| Formula | Symmetry | System | Method | Result | measured |
|---|---|---|---|---|---|
| monoclinic SiTe2 | C2/c, #15 | temperature: 600, bands: hse06, carriers: electrons, doping: 19 | perturbation theory (r2SCAN) | ε∞ (AMSET input) 9.2 | - |
| tetragonal Cd2AsI | I-42d, #122 | - | r2SCAN+rVV10 | G 10 GPa; Young modulus 27 GPa | - |
| rhombohedral Nd2O3 | R-3c, #167 | - | Boltzmann equation in r2SCAN | wave-like tunneling fraction of the lattice thermal conductivity at 300 K from the Boltzmann transport equation with r2SCAN 3.50 %; highest-to-lowest directional ratio of lattice thermal conductivity κl at 300 K obtained by solving the BTE with r2SCAN force constants 1.25; r2SCAN BTE phonon thermal conductivity κph in the direction of poorest heat conduction at 300 K 7.40 W/(m·K); mean fractional phonon linewidth ⟨Γ/ω⟩ at T = 300 K from r²SCAN 2.3 %; average κL at 300 K (BTE, r2SCAN) 8.65 W/(m·K) | - |
| CsGeTaS5 | P-1 | - | r2SCAN+rVV10 | total magnetic moment per atom 0.00 μ_B/atom | - |
| SrGe6N8 | Imm2 | - | DFT (r2SCAN) | mean atomic volume 13.6 A^3/atom | - |
| HgSn2As2 | C2/m | - | r2SCAN+rVV10 | E_f -0.02 eV per atom | - |
| orthorhombic CdAs2 | Pna21, #33 | - | r2SCAN+rVV10 | total magnetic moment per atom 0.00 μ_B/atom | - |
| tetragonal MnFeGa (110) | P4/nmm, #129 | - | DFT (r2SCAN) | surface energy per unit area 1.39 J/m2 | - |
| langbeinite-type Cs2Ca2Be3F12 | - | - | DFT (r2SCAN) | mean atomic volume 15.9 A^3/atom | volume = 15.99 Å³/atom (diffraction) |
| orthorhombic ZrMoGe | Pnma, #62 | - | DFT (r2SCAN) | G 97 GPa; Young modulus 246 GPa | - |
| cubic Ba2CaIrO6 | Fm-3m, #225 | - | DFT (LDA) | 58.4 nm reflectivity calculated with time-dependent DFT 17.5 %; 30.4 nm reflectivity calculated with time-dependent DFT 1.75 %; attenuation length at a wavelength of 58.4 nm from time-dependent DFT 4.7 nm; attenuation length at a wavelength of 30.4 nm from time-dependent DFT 19.3 nm | - |
| RbInTe2 | I4/mcm | - | phonons at Γ and the response to a field (r2SCAN+rVV10) | ε_static as supplied to AMSET 9.5; effective polar phonon energy 17 meV | - |
| Cu5V2O10 | P-1 | - | r2SCAN+U | Λ50 (r2SCAN+U phonon BTE, 300 K) 8.7 nm; r2SCAN+U BTE 4ph share of heat-carrying phonon scattering at T = 300 K 25.0 %; κL/κL,bulk for 50 nm grains at 300 K (r2SCAN+U) 78.8 % | - |
| tetragonal CuBeGaSe3 (106) | I-42d, #122 | - | DFT (r2SCAN) | surface energy per unit area 0.49 J/m2 | - |
| In2BiSb | I-42d | - | r2SCAN+rVV10 | compression modulus 42 GPa | - |
| ZrCuSiAs-type LaZnAsO | - | - | DFT (r2SCAN) | mean atomic volume 19.0 A^3/atom | - |
| defect chalcopyrite HgGa2Te4 | - | - | r2SCAN+rVV10 | r2SCAN-BTE phonon thermal conductivity at 300 K, maximised over all directions 1.94 W/(m·K) | - |
| tetragonal Ag2MgGeTe4 | I-4, #82 | temperature: 900, bands: hse06, carriers: electrons, doping: 19 | strained cells' levels (r2SCAN, without spin-orbit coupling) | CBM deformation potential E_def 3.2 eV | - |
| orthorhombic MnFe2Sn3 | Cmmm, #65 | - | DFT (r2SCAN) | G 53 GPa; Young modulus 126 GPa | - |
| Ge(NH2)2F2 | C2/m | - | the Bethe-Salpeter equation for an X-ray absorption spectrum (on r2SCAN's bands) | X-ray absorption cross section at the first maximum of the nitrogen K edge from the Bethe–Salpeter equation 2.96 Mb | - |
| rhombohedral ordered CdTe0.75S0.25 (11-20) | R3m, #160 | - | DFT (r2SCAN) | surface energy per unit area 0.24 J/m2 | - |
| hexagonal Zr5NiSn3 | P63/mcm, #193 | - | the Boltzmann equation for a metal (r2SCAN, scaled by Ziman's formula, with PBEsol's spin-orbit correction) | r2SCAN Ziman electron-phonon resistivity at 77 K, SOC-corrected where applicable 33.34 uOhm cm | - |
| tetragonal Sc3TiNi4 | P4/mmm, #123 | - | DFT (r2SCAN) | bandwidth of hyperbolic dispersion 0.00 eV; C*ab 7; L* 66; a* 4; CIELAB b* -6; minimum plasma frequency over polarization directions 3.00 eV | - |
| triclinic CsSb2S4 | P-1, #2 | - | r2SCAN+rVV10 | compression modulus 22 GPa | - |